According to optB86b-vdW, ScAu [Pm-3m] has a cell volume per atom of 19 Å^3/atom. In experiments on ScAu (Pm-3m), the volume is 19.14 Å³/atom (diffraction).
At the RPBE level, antifluorite sodium telluride shows a length of lattice vector a of 7.456 Å. When Na2Te (Fm-3m) is measured, a = 7.329 Å (antifluorite).